{"compound": "Pb₅Bi₄Sn₂Te₁₃", "space_group": "P1̄, no. 2", "method": "r²SCAN", "calculated E_gap [eV]": 0.63}
{"compound": "TaNi₂Te", "space_group": "Pmma, no. 51", "method": "a learned potential, on a structure that the potential relaxed and DFT didn't", "MLIP-relaxed volume (no DFT relaxation) [Å³ per atom]": 19.43, "MLFF formation energy E_form of the MLFF-optimised structure without DFT re-optimisation [eV per atom]": 0.074, "machine-learned force field energy above the hull of competing phases (MLFF-optimised geometry, not optimised by DFT) [meV per atom]": 470}
{"compound": "KBaSr2Sc2W2O12", "space_group": "P-4m2", "method": "r2SCAN+rVV10", "magnetic moment [μ_B/atom]": 0.00}
{"compound": "W₄SiO₁₂", "space_group": "C2/c, no. 15", "method": "r2SCAN+U", "ΔE_f [eV per atom]": -2.21}
{"compound": "MnNiAl₂", "space_group": "I4/mmm, no. 139", "method": "r²SCAN", "largest atom-resolved magnetic moment [μB]": 3.03, "saturation magnetisation μ_0M_s [T]": 0.00, "unsigned degree of spin polarisation at E_F [%]": 0.00, "measured": "Ni0.5Mn0.5Al (alloy, Pm-3m): saturation moment per atom 0.385 μB (4 K, vibrating sample magnetometry)"}
{"compound": "BeB₂O₄", "space_group": "I4̄2d, no. 122", "method": "HSE", "calculated lowest direct bandgap [eV]": 9.90}
{"compound": "Be₂SiP₂Se", "space_group": "I4̄m2, no. 119", "system": "carriers: holes, per-atom: 0.1", "method": "r²SCAN", "superconducting T_c at 0.1 holes/atom (r2SCAN) [K]": 12.0, "T_c (anisotropic, r2SCAN, 0.1 holes/atom) [K]": 12.6, "e-ph coupling parameter for 0.1 doped holes per atom using the r²SCAN functional": 0.75, "logarithmic average frequency of the Eliashberg function α²F(ω) from r2SCAN with 0.1 doped holes per atom [meV]": 27.1}
{"compound": "Ga₂BiSb₂", "space_group": "Cmc2₁, no. 36", "method": "r²SCAN", "crystallographic density D_x [g/cm3]": 6.27, "E_hull (compound itself excluded from the hull) [meV per atom]": 39, "E_coh [eV per atom]": 2.76}